A 2D slab of TlInAl2Br8 (space group P-1) (2 ML) was studied in HSE06@PBE, where its ionization energy equals 6.73 eV.

Within SCAN, a (100)-oriented ferroelectric orthorhombic HfO2 surface (film thickness 10.4 Å) is found to have an ionization energy of 7.52 eV.

Within PBE+D3(BJ), a 2D slab of ordered In0.5Ga0.5Se (space group C2/m) (3 ML) is found to have an ionization energy of 5.28 eV.

A sheet of 3R-WS2 (space group R3m) (2 layers) was studied in DFT (LDA) (remark: doubtful), where its ionization energy equals 5.26 eV. Measurements on WS2 (R3m) find an ionisation energy of 5.74 eV (film, 1 layer).